Computed values

Formula; Space group; experimental value; Theory; Volume [A^3/atom]
CaF2; #136; CaF2 (Fm-3m): volume 13.59 Å³/atom (298 K, diffraction); GGA-PBEsol; 16